DFT results

B2 HfCo in Pm-3m by AM05 → ΔEf -0.38 eV per atom; vs experimental value: formation enthalpy -85.6 kJ/mol, or -0.4436 eV/atom (298 K, direct synthesis calorimetry)
rock-salt PbTe in Fm-3m by revPBE → c33 94.0 GPa, c44 13.8 GPa, c66 13.8 GPa; vs experimental value: C44 13.43 GPa (rock salt, 300 K)
PbVO3Cl in #62 by optB86b-vdW → ΔEf -2.05 eV per atom
Ni31Si12 in #150 by r2SCANh → c33 327 GPa, c44 68.2 GPa, c66 77.8 GPa